Relaxed structures from a DFT study of interstitial P in Bi2Te3 (R-3m)

They can include metastable forms and reference structures, such as a clean host or a free molecule. Learned potentials proposed many of the starting structures, and made any amorphous part.

A periodic cell (Bi20PTe30, charge -3), relaxed in r2SCAN+rVV10 with forces of up to 0.11 eV/Å left:
51
Lattice="-10.9873 3.8061 0 -2.1975 6.3435 -10.4599 -2.1975 -8.8809 -10.4599" pbc="T T T"
Bi -8.704 0.085 -18.865
Bi -13.154 -0.107 -18.844
Te -6.586 -1.416 -17.173
Te -13.186 2.419 -17.159
Te -10.882 -1.216 -17.11
Te -13.091 -2.509 -14.288
Te -4.393 -2.518 -14.305
Te -10.976 1.338 -14.307
Te -6.658 1.339 -14.287
Te -13.234 5.109 -14.349
Te -8.736 -2.501 -14.231
Bi -4.41 0.028 -12.561
Bi -13.162 0.054 -12.559
Bi -11.026 3.847 -12.579
Bi -6.549 -3.815 -12.487
Bi -10.954 -3.743 -12.474
Bi -8.795 0.043 -12.485
Bi -6.596 3.806 -12.475
Bi -13.154 7.565 -12.481
Te -2.259 -1.263 -10.643
Te -8.941 2.663 -10.594
Te -4.338 -5.028 -10.462
Te -11.029 -1.23 -10.474
Te -6.631 -1.209 -10.483
Te -4.436 2.474 -10.499
Te -6.435 6.42 -10.458
Te -13.114 9.966 -10.544
Te -8.76 -5.051 -10.411
Te -10.979 6.299 -10.422
Bi -2.189 -6.616 -8.546
Bi -6.866 1.339 -8.516
Bi -8.799 -2.488 -8.386
Bi -4.347 4.932 -8.407
Bi -8.648 5.203 -8.43
Bi -4.23 -2.44 -8.296
Bi -11.288 1.378 -8.153
Bi -2.242 0.97 -8.075
Te -2.286 -4.377 -6.757
P -2.338 -1.364 -6.76
Te -4.902 0.316 -6.67
Te -6.596 3.803 -6.691
Te -6.608 -3.746 -6.636
Te -8.939 -0.005 -6.625
Te -2.175 3.723 -6.567
Te -10.536 4.003 -6.581
Te -6.59 -1.186 -3.769
Te -2.088 -1.198 -3.687
Te -8.694 2.554 -3.721
Te -4.344 2.568 -3.733
Bi -2.125 1.326 -2.001
Bi -6.603 1.248 -1.949

A periodic cell (Bi20PTe30, charge -1), relaxed in r2SCAN+rVV10 with forces of up to 0.20 eV/Å left:
51
Lattice="-10.9873 3.8061 0 -2.1975 6.3435 -10.4599 -2.1975 -8.8809 -10.4599" pbc="T T T"
Bi -13.194 -0.09 -18.85
Bi -8.751 -0.007 -18.874
Te -6.603 -1.368 -17.094
Te -10.918 -1.239 -17.091
Te -13.232 2.472 -17.129
Te -8.77 -2.511 -14.279
Te -4.416 -2.527 -14.324
Te -11.034 1.318 -14.32
Te -6.68 1.372 -14.35
Te -13.239 5.15 -14.337
Te -13.156 -2.438 -14.197
Bi -4.464 0.046 -12.628
Bi -11.055 3.837 -12.608
Bi -6.634 3.825 -12.573
Bi -10.948 -3.819 -12.503
Bi -6.602 -3.821 -12.539
Bi -13.231 0.037 -12.532
Bi -8.855 0.057 -12.545
Bi -13.151 7.596 -12.453
Te -11.037 -1.375 -10.595
Te -2.34 -1.233 -10.611
Te -4.527 2.558 -10.596
Te -4.4 -5.047 -10.466
Te -6.666 -1.242 -10.515
Te -8.916 2.588 -10.546
Te -13.136 10.067 -10.468
Te -8.772 -5.104 -10.439
Te -10.978 6.269 -10.409
Te -6.502 6.325 -10.366
Bi -11.139 1.156 -8.626
Bi -4.498 -2.551 -8.487
Bi -2.354 1.118 -8.533
Bi -6.738 1.276 -8.476
Bi -2.26 -6.451 -8.407
Bi -8.857 -2.548 -8.45
Bi -4.344 4.982 -8.371
Bi -8.716 5.117 -8.276
P -12.265 2.98 -7.028
Te -2.29 -3.939 -6.793
Te -8.975 0.031 -6.754
Te -4.622 0.007 -6.754
Te -6.673 -3.798 -6.695
Te -2.162 3.618 -6.661
Te -6.536 3.733 -6.637
Te -10.437 4.193 -5.998
Te -6.657 -1.207 -3.869
Te -4.354 2.515 -3.757
Te -2.13 -1.199 -3.73
Te -8.644 2.428 -3.709
Bi -6.563 1.19 -1.977
Bi -2.172 1.252 -1.983

A periodic cell (Bi20PTe30, charge +1), relaxed in r2SCAN+rVV10 with forces of up to 0.12 eV/Å left:
51
Lattice="-10.9873 3.8061 0 -2.1975 6.3435 -10.4599 -2.1975 -8.8809 -10.4599" pbc="T T T"
Bi -13.099 -0.002 -18.836
Bi -8.71 0.071 -18.705
Te -10.952 -1.291 -17.078
Te -13.137 2.513 -17.099
Te -6.557 -1.019 -16.778
Te -6.578 1.286 -14.44
Te -4.321 -2.545 -14.333
Te -10.935 1.335 -14.26
Te -13.11 5.109 -14.335
Te -13.084 -2.478 -14.229
Te -8.751 -2.479 -14.231
Bi -4.397 -0.035 -12.671
Bi -6.515 3.802 -12.746
Bi -13.147 7.604 -12.639
Bi -6.541 -3.783 -12.504
Bi -13.145 0.036 -12.492
Bi -8.767 0.024 -12.532
Bi -10.936 3.84 -12.516
Bi -10.94 -3.778 -12.434
P -4.646 4.822 -10.672
Te -4.346 -5.077 -10.459
Te -6.552 -1.262 -10.485
Te -10.956 -1.237 -10.452
Te -4.343 2.253 -10.491
Te -13.165 2.594 -10.492
Te -8.698 2.616 -10.493
Te -10.963 6.389 -10.482
Te -8.718 -5.058 -10.428
Te -13.144 -5.025 -10.416
Te -6.671 6.558 -10.369
Bi -10.922 1.322 -8.453
Bi -8.753 -2.524 -8.414
Bi -4.353 -2.526 -8.441
Bi -6.587 1.225 -8.41
Bi -2.118 1.243 -8.367
Bi -8.741 5.08 -8.418
Bi -2.141 -6.284 -8.314
Bi -4.251 5.25 -7.962
Te -2.145 -3.75 -6.673
Te -8.801 -0.009 -6.667
Te -4.375 -0.02 -6.672
Te -10.926 3.78 -6.653
Te -6.58 3.763 -6.673
Te -6.579 -3.729 -6.623
Te -2.056 3.711 -6.558
Te -2.127 -1.2 -3.973
Te -6.546 -1.171 -3.837
Te -8.747 2.624 -3.794
Te -4.349 2.621 -3.843
Bi -2.156 1.325 -2.165
Bi -6.574 1.321 -2.082

A periodic cell (Bi20PTe30, charge +1, atomic moments summing to 1.2 μB), relaxed in r2SCAN+rVV10 with forces of up to 0.25 eV/Å left:
51
Lattice="-10.9873 3.8061 0 -2.1975 6.3435 -10.4599 -2.1975 -8.8809 -10.4599" pbc="T T T"
Te -4.408 -2.539 -20.886
Bi -13.169 -0.021 -18.87
Bi -8.822 -0.038 -18.861
Te -11.004 -1.315 -17.109
Te -6.648 -1.317 -17.095
Te -13.23 2.513 -17.143
Te -13.161 -2.483 -14.276
Te -8.802 -2.504 -14.285
Te -4.381 -2.478 -14.3
Te -10.964 1.31 -14.323
Te -13.176 5.114 -14.275
Te -6.611 1.331 -14.145
Bi -6.593 -3.784 -12.568
Bi -13.191 0.043 -12.557
Bi -10.942 3.795 -12.597
Bi -10.997 -3.781 -12.505
Bi -8.873 -0.024 -12.529
Bi -4.379 -0.012 -12.505
Bi -13.112 7.566 -12.505
Bi -6.556 3.842 -12.279
Te -8.782 -5.071 -10.491
Te -4.405 -5.08 -10.509
Te -6.626 -1.257 -10.486
Te -13.117 2.57 -10.496
Te -10.923 6.359 -10.476
Te -11.054 -1.279 -10.441
Te -8.858 2.51 -10.425
Te -4.36 2.529 -10.433
Te -6.578 6.353 -10.416
Bi -4.435 -2.564 -8.667
Bi -2.255 -6.48 -8.481
Bi -8.856 -2.503 -8.419
Bi -6.607 1.281 -8.413
Bi -2.125 1.294 -8.401
Bi -8.773 5.044 -8.366
Bi -11.01 1.314 -8.34
Bi -4.399 5.043 -8.349
Te -6.554 -3.815 -6.751
Te -4.371 -0.068 -6.775
Te -2.319 -3.881 -6.667
Te -8.799 -0.035 -6.65
Te -6.609 3.746 -6.617
Te -11.004 3.782 -6.603
Te -2.182 3.772 -6.634
P -4.285 -2.568 -5.275
Te -6.459 -1.2 -3.799
Te -8.749 2.567 -3.78
Te -4.341 2.583 -3.831
Te -2.23 -1.253 -3.711
Bi -2.16 1.328 -2.06
Bi -6.543 1.365 -2.012

A periodic cell (Bi20PTe30, charge +3), relaxed in r2SCAN+rVV10:
51
Lattice="-10.9873 3.8061 0 -2.1975 6.3435 -10.4599 -2.1975 -8.8809 -10.4599" pbc="T T T"
Bi -8.775 -0.071 -18.852
Bi -13.16 -0.03 -18.873
Te -13.224 2.503 -17.154
Te -10.984 -1.303 -17.082
Te -6.629 -1.345 -17.091
Te -13.181 -2.499 -14.298
Te -8.803 -2.46 -14.309
Te -4.369 -2.438 -14.316
Te -10.97 1.304 -14.34
Te -13.135 5.108 -14.291
Te -6.602 1.393 -14.139
Bi -6.591 -3.748 -12.611
Bi -13.21 0.035 -12.622
Bi -10.927 3.779 -12.631
Bi -11.003 -3.775 -12.507
Bi -8.905 -0.01 -12.526
Bi -4.326 0.027 -12.48
Bi -13.116 7.53 -12.519
Bi -6.552 3.842 -12.215
Te -4.398 -5.122 -10.562
Te -8.784 -5.054 -10.478
Te -6.63 -1.242 -10.51
Te -13.128 2.561 -10.532
Te -10.95 6.353 -10.495
Te -11.024 -1.272 -10.426
Te -8.84 2.517 -10.392
Te -4.353 2.51 -10.414
Te -2.197 6.325 -10.441
Te -6.583 6.391 -10.369
Bi -4.427 -2.564 -8.726
Bi -2.256 -6.519 -8.493
Bi -8.858 -2.455 -8.412
Bi -6.655 1.241 -8.443
Bi -2.087 1.278 -8.401
Bi -11.031 1.318 -8.296
Bi -8.76 5.05 -8.307
Bi -4.394 5.012 -8.313
Te -4.378 -0.13 -6.778
Te -2.37 -3.891 -6.686
Te -6.474 -3.763 -6.707
Te -8.837 -0.028 -6.634
Te -6.615 3.708 -6.611
Te -2.179 3.727 -6.615
Te -10.997 3.783 -6.583
P -4.367 -2.559 -5.248
Te -2.297 -1.311 -3.764
Te -6.415 -1.18 -3.77
Te -8.748 2.573 -3.77
Te -4.355 2.614 -3.837
Bi -2.209 1.343 -2.076
Bi -6.534 1.429 -1.98

A periodic cell (Bi20PTe30, atomic moments summing to 0.6 μB), relaxed in r2SCAN+rVV10 with forces of up to 0.20 eV/Å left:
51
Lattice="-10.9873 3.8061 0 -2.1975 6.3435 -10.4599 -2.1975 -8.8809 -10.4599" pbc="T T T"
Bi -13.186 -0.069 -18.862
Bi -8.758 0.001 -18.875
Te -6.607 -1.353 -17.106
Te -10.937 -1.258 -17.105
Te -13.231 2.476 -17.131
Te -8.778 -2.513 -14.288
Te -4.42 -2.52 -14.335
Te -11.027 1.322 -14.334
Te -6.666 1.348 -14.347
Te -13.238 5.147 -14.327
Te -13.165 -2.442 -14.213
Bi -8.855 0.043 -12.556
Bi -4.468 0.031 -12.628
Bi -11.043 3.831 -12.605
Bi -6.653 3.806 -12.574
Bi -10.947 -3.815 -12.504
Bi -6.602 -3.817 -12.549
Bi -13.235 0.075 -12.544
Bi -13.17 7.573 -12.44
Te -11.045 -1.349 -10.585
Te -2.311 -1.248 -10.59
Te -4.511 2.539 -10.559
Te -8.778 -5.1 -10.455
Te -4.402 -5.058 -10.477
Te -6.669 -1.247 -10.524
Te -8.909 2.579 -10.536
Te -13.147 10.087 -10.464
Te -10.965 6.275 -10.415
Te -6.532 6.307 -10.384
Bi -11.136 1.165 -8.624
Bi -4.498 -2.553 -8.497
Bi -2.348 1.189 -8.529
Bi -6.737 1.252 -8.464
Bi -2.248 -6.438 -8.419
Bi -8.857 -2.548 -8.448
Bi -4.346 5.002 -8.372
Bi -8.695 5.099 -8.31
P -12.297 2.994 -6.974
Te -2.294 -3.911 -6.782
Te -4.594 0 -6.759
Te -6.669 -3.803 -6.694
Te -8.965 0.01 -6.735
Te -2.172 3.647 -6.652
Te -6.534 3.725 -6.641
Te -10.437 4.142 -5.944
Te -6.637 -1.209 -3.865
Te -4.352 2.514 -3.775
Te -2.14 -1.225 -3.707
Te -8.669 2.438 -3.711
Bi -6.541 1.2 -1.99
Bi -2.17 1.256 -2

A periodic cell (Bi20PTe30, charge +2, atomic moments summing to 0.6 μB), relaxed in r2SCAN+rVV10 with forces of up to 0.12 eV/Å left:
51
Lattice="-10.9873 3.8061 0 -2.1975 6.3435 -10.4599 -2.1975 -8.8809 -10.4599" pbc="T T T"
Te -4.397 -2.537 -20.89
Bi -13.166 -0.035 -18.872
Bi -8.817 -0.043 -18.866
Te -10.998 -1.315 -17.102
Te -6.635 -1.319 -17.1
Te -13.222 2.508 -17.144
Te -13.17 -2.486 -14.281
Te -8.797 -2.487 -14.293
Te -4.379 -2.45 -14.313
Te -10.982 1.308 -14.334
Te -13.152 5.127 -14.295
Te -6.614 1.367 -14.195
Bi -6.584 -3.766 -12.597
Bi -13.208 0.038 -12.577
Bi -10.944 3.783 -12.617
Bi -11.001 -3.771 -12.508
Bi -8.897 -0.013 -12.524
Bi -4.353 0.039 -12.51
Bi -13.114 7.575 -12.503
Bi -6.548 3.861 -12.224
Te -8.786 -5.074 -10.492
Te -4.399 -5.086 -10.512
Te -11.04 -1.261 -10.471
Te -6.632 -1.24 -10.505
Te -13.138 2.575 -10.51
Te -10.934 6.341 -10.451
Te -8.83 2.501 -10.411
Te -4.351 2.513 -10.417
Te -6.583 6.357 -10.415
Bi -4.439 -2.584 -8.717
Bi -2.247 -6.495 -8.474
Bi -8.854 -2.507 -8.426
Bi -6.628 1.229 -8.415
Bi -2.097 1.279 -8.403
Bi -8.758 5.046 -8.35
Bi -11.013 1.319 -8.315
Bi -4.399 5.03 -8.325
Te -6.55 -3.815 -6.76
Te -2.355 -3.857 -6.677
Te -4.364 -0.105 -6.724
Te -8.822 -0.049 -6.637
Te -6.602 3.721 -6.615
Te -10.984 3.782 -6.591
Te -2.188 3.751 -6.628
P -4.341 -2.559 -5.25
Te -6.435 -1.213 -3.788
Te -8.752 2.569 -3.78
Te -4.347 2.587 -3.822
Te -2.233 -1.255 -3.704
Bi -2.163 1.322 -2.053
Bi -6.545 1.397 -2.003

A periodic cell (Bi20PTe30, charge +3), relaxed in r2SCAN+rVV10 with forces of up to 0.23 eV/Å left:
51
Lattice="-10.9873 3.8061 0 -2.1975 6.3435 -10.4599 -2.1975 -8.8809 -10.4599" pbc="T T T"
Bi -13.217 0.01 -19.159
Bi -8.797 0.067 -18.74
Te -11.149 -1.363 -17.167
Te -13.174 2.442 -17.238
Te -6.62 -1.304 -17.097
Te -8.812 2.518 -17.027
P -13.148 -0.214 -15.63
Te -8.733 -2.516 -14.303
Te -13.167 5.138 -14.303
Te -4.22 -2.478 -14.228
Te -11.1 1.197 -14.219
Te -6.563 1.295 -14.24
Te -13.208 -2.425 -14.121
Bi -6.517 -3.825 -12.618
Bi -13.198 7.663 -12.608
Bi -8.722 -0.089 -12.533
Bi -6.625 3.821 -12.508
Bi -11.019 3.898 -12.531
Bi -10.866 -3.79 -12.448
Bi -4.364 0.143 -12.44
Bi -13.149 0.07 -12.166
Te -11.007 6.3 -10.557
Te -8.735 -5.059 -10.535
Te -6.566 -1.261 -10.504
Te -8.811 2.518 -10.456
Te -4.397 2.553 -10.487
Te -4.459 -5.105 -10.398
Te -10.944 -1.295 -10.412
Te -2.205 -1.221 -10.373
Te -6.642 6.336 -10.433
Bi -8.869 4.881 -8.507
Bi -2.226 -6.37 -8.442
Bi -8.713 -2.52 -8.383
Bi -6.583 1.242 -8.434
Bi -2.198 1.213 -8.391
Bi -4.486 5.159 -8.446
Bi -4.383 -2.558 -8.32
Bi -11.003 1.214 -8.312
Te -6.636 3.777 -6.709
Te -2.105 3.83 -6.717
Te -2.231 -3.891 -6.62
Te -8.787 -0.059 -6.621
Te -4.415 -0.028 -6.642
Te -11.033 3.743 -6.629
Te -4.391 2.57 -3.884
Te -6.6 -1.245 -3.832
Te -2.23 -1.205 -3.841
Te -8.78 2.634 -3.849
Bi -6.641 1.3 -2.166
Bi -2.365 1.241 -2.045
Te -0.033 0.03 -0.057

A periodic cell (Bi20PTe30, charge +3), relaxed in r2SCAN+rVV10 with forces of up to 0.17 eV/Å left:
51
Lattice="-10.9873 3.8061 0 -2.1975 6.3435 -10.4599 -2.1975 -8.8809 -10.4599" pbc="T T T"
Te -15.344 1.265 -20.886
Bi -13.066 0.048 -18.901
Bi -8.723 0.034 -18.787
Te -6.615 -1.332 -17.096
Te -10.965 -1.247 -17.072
Te -13.176 2.496 -17.105
Te -4.369 -2.45 -14.312
Te -10.971 1.351 -14.293
Te -6.608 1.361 -14.332
Te -13.177 5.179 -14.32
Te -13.187 -2.534 -14.229
Te -8.763 -2.492 -14.248
Bi -4.418 0.074 -12.62
Bi -6.7 3.819 -12.573
Bi -10.988 3.884 -12.6
Bi -10.863 -3.928 -12.512
Bi -6.543 -3.681 -12.491
Bi -8.793 0.057 -12.513
Bi -13.2 0.184 -12.526
Bi -13.166 7.647 -12.509
Te -13.198 2.533 -10.574
Te -8.749 -5.052 -10.503
Te -10.988 -1.268 -10.457
Te -6.593 -1.214 -10.466
Te -8.831 2.565 -10.466
Te -4.431 2.578 -10.509
Te -10.936 6.388 -10.518
Te -4.374 -4.998 -10.417
Te -6.6 6.36 -10.408
Bi -2.265 1.287 -8.742
Bi -11.044 1.056 -8.575
Bi -4.498 5.079 -8.483
Bi -8.76 -2.536 -8.417
Bi -4.403 -2.531 -8.387
Bi -6.65 1.307 -8.427
Bi -2.213 -6.378 -8.346
Bi -8.784 5.182 -8.346
Te -2.142 3.695 -6.785
Te -2.226 -3.836 -6.658
Te -8.847 -0.013 -6.707
Te -4.329 0.055 -6.727
Te -11.07 3.777 -6.698
Te -6.631 3.795 -6.657
Te -6.596 -3.797 -6.628
P -1.766 1.379 -5.336
Te -6.569 -1.192 -3.897
Te -8.739 2.565 -3.848
Te -2.196 -1.148 -3.702
Te -4.283 2.663 -3.749
Bi -6.553 1.276 -2.156
Bi -2.168 1.344 -1.816

A periodic cell (Bi20PTe30, charge +2, atomic moments summing to 0.6 μB), relaxed in r2SCAN+rVV10 with forces of up to 0.20 eV/Å left:
51
Lattice="-10.9873 3.8061 0 -2.1975 6.3435 -10.4599 -2.1975 -8.8809 -10.4599" pbc="T T T"
Te -15.333 1.255 -20.913
Bi -13.125 0.015 -18.838
Bi -8.809 -0.048 -18.845
Te -11.018 -1.319 -17.066
Te -6.608 -1.324 -17.11
Te -13.188 2.496 -17.1
Te -8.749 -2.492 -14.281
Te -4.381 -2.485 -14.309
Te -10.989 1.301 -14.326
Te -6.613 1.331 -14.305
Te -13.187 5.171 -14.326
Te -13.195 -2.538 -14.227
Bi -13.18 0.019 -12.577
Bi -4.396 0.059 -12.601
Bi -11.078 3.813 -12.619
Bi -10.935 -3.791 -12.535
Bi -8.83 0.031 -12.55
Bi -6.738 3.785 -12.493
Bi -6.578 -3.594 -12.439
Bi -13.051 7.628 -12.448
Te -8.75 -5.08 -10.488
Te -11.001 -1.284 -10.495
Te -2.231 -1.289 -10.519
Te -6.592 -1.247 -10.499
Te -8.873 2.54 -10.487
Te -4.427 2.557 -10.521
Te -10.983 6.335 -10.511
Te -4.396 -5.074 -10.44
Te -6.63 6.324 -10.448
Bi -2.225 1.239 -8.595
Bi -4.435 -2.667 -8.508
Bi -6.73 1.376 -8.487
Bi -2.192 -6.36 -8.355
Bi -8.805 -2.565 -8.446
Bi -11.052 1.199 -8.449
Bi -4.38 5.071 -8.429
Bi -8.787 5.072 -8.317
Te -4.488 -0.099 -6.8
Te -2.199 3.753 -6.759
Te -6.622 -3.86 -6.688
Te -2.265 -3.844 -6.669
Te -8.834 -0.028 -6.712
Te -11.063 3.719 -6.737
Te -6.599 3.775 -6.644
P -2.825 0.936 -5.067
Te -6.628 -1.25 -3.858
Te -8.744 2.574 -3.829
Te -2.272 -1.204 -3.72
Te -4.31 2.579 -3.742
Bi -6.588 1.22 -2.1
Bi -2.114 1.332 -1.784

A periodic cell (Bi20PTe30, charge +2, atomic moments summing to 0.6 μB), relaxed in r2SCAN+rVV10 with forces of up to 0.12 eV/Å left:
51
Lattice="-10.9873 3.8061 0 -2.1975 6.3435 -10.4599 -2.1975 -8.8809 -10.4599" pbc="T T T"
Bi -13.265 -0.25 -19.004
Bi -8.835 -0.015 -18.915
Te -11.018 -1.317 -17.178
Te -6.613 -1.275 -17.218
Te -13.133 2.391 -17.222
P -3.856 -0.526 -15.665
Te -13.154 -2.457 -14.304
Te -8.776 -2.487 -14.314
Te -10.902 1.287 -14.292
Te -6.466 1.312 -14.215
Te -13.168 5.081 -14.196
Te -4.328 -2.518 -14.126
Bi -11.001 -3.763 -12.581
Bi -8.7 0.018 -12.56
Bi -10.874 3.742 -12.551
Bi -13.118 7.703 -12.554
Bi -6.783 -3.867 -12.488
Bi -13.026 -0.018 -12.455
Bi -6.542 3.857 -12.518
Bi -4.312 0.133 -12.264
Te -8.826 -5.074 -10.515
Te -4.378 -5.061 -10.492
Te -10.911 -1.275 -10.49
Te -8.728 2.534 -10.492
Te -10.978 6.321 -10.472
Te -6.573 6.36 -10.495
Te -6.57 -1.298 -10.425
Te -13.102 2.524 -10.428
Te -4.354 2.568 -10.436
Bi -2.222 -6.35 -8.647
Bi -4.331 -2.586 -8.412
Bi -8.623 -2.41 -8.373
Bi -10.928 1.269 -8.403
Bi -6.525 1.273 -8.375
Bi -8.751 5.033 -8.434
Bi -4.415 5.093 -8.409
Bi -2.194 1.198 -8.346
Te -6.553 -3.853 -6.664
Te -2.144 -3.87 -6.732
Te -6.582 3.779 -6.661
Te -2.229 3.765 -6.668
Te -4.382 -0.066 -6.635
Te -8.746 -0.003 -6.617
Te -10.955 3.761 -6.65
Te -6.53 -1.256 -3.826
Te -2.135 -1.23 -3.842
Te -8.745 2.586 -3.841
Te -4.388 2.585 -3.83
Bi -6.587 1.266 -2.081
Bi -2.183 1.283 -2.126
Te -10.975 3.81 -0.057

A periodic cell (Bi20PTe30, charge +1), relaxed in r2SCAN+rVV10:
51
Lattice="-10.9873 3.8061 0 -2.1975 6.3435 -10.4599 -2.1975 -8.8809 -10.4599" pbc="T T T"
Bi -13.16 0.015 -18.883
Bi -8.753 0.005 -18.907
Te -10.979 -1.318 -17.151
Te -6.581 -1.287 -17.125
Te -13.2 2.531 -17.149
Te -4.384 -2.468 -14.357
Te -10.993 1.334 -14.376
Te -6.639 1.337 -14.386
Te -13.096 -2.517 -14.334
Te -8.742 -2.506 -14.339
Te -13.206 5.187 -14.323
Bi -6.567 -3.749 -12.566
Bi -13.185 0.029 -12.648
Bi -8.839 0.007 -12.616
Bi -4.444 0.055 -12.627
Bi -6.807 3.733 -12.592
Bi -11.058 3.849 -12.618
Bi -10.907 -3.772 -12.521
Bi -13.149 7.619 -12.439
Te -11.013 -1.295 -10.582
Te -2.278 -1.234 -10.607
Te -8.827 2.514 -10.574
Te -4.461 2.602 -10.57
Te -8.741 -5.066 -10.474
Te -13.142 -5.044 -10.46
Te -4.38 -5.017 -10.479
Te -6.63 -1.218 -10.531
Te -6.437 6.339 -10.451
Te -10.978 6.362 -10.525
Bi -11.098 1.248 -8.699
Bi -2.34 1.338 -8.577
Bi -4.454 -2.501 -8.461
Bi -6.652 1.256 -8.451
Bi -8.67 5.132 -8.476
Bi -2.198 -6.311 -8.422
Bi -8.799 -2.498 -8.447
Bi -4.319 5.072 -8.357
P -11.047 3.811 -7.679
Te -8.903 0.035 -6.777
Te -6.631 -3.798 -6.709
Te -2.237 -3.752 -6.744
Te -4.453 0.017 -6.72
Te -2.151 3.724 -6.667
Te -6.6 3.771 -6.682
Te -10.955 3.126 -5.362
Te -6.627 -1.172 -3.859
Te -4.317 2.592 -3.797
Te -2.346 -1.171 -3.704
Te -8.518 2.516 -3.664
Bi -2.101 1.408 -2.042
Bi -6.406 1.248 -1.94

A periodic cell (Bi20PTe30, charge +1), relaxed in r2SCAN+rVV10 with forces of up to 0.11 eV/Å left:
51
Lattice="-10.9873 3.8061 0 -2.1975 6.3435 -10.4599 -2.1975 -8.8809 -10.4599" pbc="T T T"
Bi -13.159 0.047 -18.89
Bi -8.84 0.077 -18.834
Te -6.625 -1.353 -17.194
Te -13.22 2.543 -17.143
Te -11.044 -1.107 -17.021
Te -8.747 -2.791 -14.921
Te -13.16 -2.471 -14.29
Te -4.255 -2.536 -14.291
Te -6.584 1.128 -14.246
Te -10.939 1.342 -14.199
Te -13.136 5.102 -14.227
Te -8.739 5.114 -14.212
P -7.446 -1.183 -13.48
Bi -6.515 -3.887 -12.69
Bi -10.946 -3.796 -12.647
Bi -13.169 -0.001 -12.513
Bi -10.978 3.875 -12.463
Bi -13.178 7.621 -12.474
Bi -4.294 -0.026 -12.449
Bi -6.593 3.951 -12.339
Bi -9.023 0.356 -12.063
Te -13.126 -5.013 -10.535
Te -8.759 -5.027 -10.505
Te -4.454 -5.038 -10.532
Te -4.374 2.498 -10.457
Te -6.593 6.341 -10.475
Te -10.982 -1.294 -10.416
Te -13.133 2.521 -10.42
Te -10.972 6.378 -10.429
Te -6.559 -1.167 -10.336
Te -8.759 2.798 -10.162
Bi -2.216 -6.35 -8.376
Bi -8.771 -2.525 -8.39
Bi -4.383 -2.499 -8.377
Bi -2.171 1.27 -8.363
Bi -4.381 5.025 -8.427
Bi -6.57 1.169 -8.346
Bi -10.968 1.27 -8.278
Bi -8.79 5.144 -8.252
Te -2.199 3.793 -6.669
Te -2.22 -3.869 -6.63
Te -6.59 -3.827 -6.628
Te -8.791 -0.076 -6.584
Te -4.367 -0.053 -6.596
Te -11.02 3.779 -6.552
Te -6.595 3.76 -6.629
Te -2.201 -1.274 -3.763
Te -4.34 2.502 -3.845
Te -8.784 2.56 -3.828
Bi -2.145 1.282 -2.063
Bi -6.603 1.299 -2.049

A periodic cell (Bi20PTe30, charge +1, atomic moments summing to 1.3 μB), relaxed in r2SCAN+rVV10:
51
Lattice="-10.9873 3.8061 0 -2.1975 6.3435 -10.4599 -2.1975 -8.8809 -10.4599" pbc="T T T"
Bi -13.172 -0.014 -18.899
Bi -8.762 -0.005 -18.876
Te -10.991 -1.342 -17.171
Te -6.603 -1.318 -17.109
Te -13.195 2.485 -17.141
Te -6.615 1.332 -14.351
Te -8.754 -2.536 -14.333
Te -4.368 -2.482 -14.314
Te -10.983 1.325 -14.335
Te -13.204 5.141 -14.325
Te -13.107 -2.318 -14.17
Bi -6.57 -3.782 -12.57
Bi -8.803 0.007 -12.603
Bi -4.437 0.046 -12.583
Bi -11.005 3.849 -12.617
Bi -6.712 3.798 -12.599
Bi -10.913 -3.818 -12.52
Bi -13.188 0.171 -12.485
Bi -13.197 7.61 -12.521
Te -8.842 2.456 -10.562
Te -4.497 2.585 -10.569
Te -10.975 6.376 -10.554
Te -8.753 -5.09 -10.486
Te -4.381 -5.048 -10.477
Te -10.999 -1.349 -10.545
Te -6.613 -1.267 -10.515
Te -2.232 -1.205 -10.53
Te -6.473 6.362 -10.486
Bi -11.037 1.082 -8.622
Bi -2.329 1.358 -8.592
Bi -8.707 5.111 -8.561
Bi -6.641 1.245 -8.467
Bi -2.204 -6.376 -8.413
Bi -8.787 -2.562 -8.436
Bi -4.421 -2.517 -8.436
Bi -4.365 5.067 -8.378
P -11.054 3.747 -7.827
Te -6.613 -3.828 -6.683
Te -2.229 -3.817 -6.701
Te -8.871 -0.02 -6.731
Te -4.416 0 -6.719
Te -6.636 3.747 -6.711
Te -2.17 3.726 -6.668
Te -10.898 4.013 -5.464
Te -6.601 -1.191 -3.896
Te -2.274 -1.238 -3.761
Te -8.66 2.477 -3.759
Te -4.333 2.582 -3.832
Bi -6.49 1.255 -2.035
Bi -2.155 1.361 -2.037
Te -10.972 3.807 -0.011

A periodic cell (Bi20PTe30, atomic moments summing to 0.6 μB), relaxed in r2SCAN+rVV10 with forces of up to 0.28 eV/Å left:
51
Lattice="-10.9873 3.8061 0 -2.1975 6.3435 -10.4599 -2.1975 -8.8809 -10.4599" pbc="T T T"
Te -4.436 -2.51 -20.897
Bi -13.223 -0.015 -18.89
Bi -8.874 0.06 -18.921
Te -11.027 -1.284 -17.133
Te -13.233 2.503 -17.127
Te -6.651 -0.563 -16.86
P -6.451 -2.989 -16.48
Te -13.195 -2.476 -14.303
Te -8.797 -2.444 -14.262
Te -4.412 -2.45 -14.281
Te -10.974 1.343 -14.302
Te -13.158 5.16 -14.284
Te -6.555 1.449 -14.167
Bi -11.045 -3.766 -12.566
Bi -13.202 0.063 -12.561
Bi -10.977 3.85 -12.552
Bi -6.59 -3.749 -12.507
Bi -8.802 0.063 -12.536
Bi -4.34 0.074 -12.487
Bi -13.187 7.662 -12.507
Bi -6.575 3.887 -12.438
Te -4.406 -5.05 -10.493
Te -8.838 -5.044 -10.483
Te -6.613 -1.279 -10.507
Te -11.007 -1.217 -10.474
Te -13.165 2.506 -10.507
Te -4.386 2.456 -10.516
Te -8.794 2.578 -10.462
Te -10.993 6.349 -10.472
Te -6.611 6.421 -10.42
Bi -4.458 4.888 -8.495
Bi -2.161 -6.268 -8.43
Bi -8.833 -2.541 -8.44
Bi -4.413 -2.528 -8.447
Bi -6.641 1.192 -8.432
Bi -2.173 1.163 -8.437
Bi -10.964 1.283 -8.413
Bi -8.812 5.068 -8.422
Te -2.22 3.642 -6.754
Te -6.659 -3.771 -6.696
Te -2.192 -3.759 -6.691
Te -8.824 -0.05 -6.66
Te -4.423 -0.048 -6.677
Te -6.659 3.665 -6.72
Te -10.997 3.764 -6.644
Te -6.553 -1.203 -3.8
Te -2.186 -1.216 -3.793
Te -8.781 2.598 -3.81
Te -4.389 2.591 -3.814
Bi -6.589 1.303 -2.061
Bi -2.213 1.316 -2.08
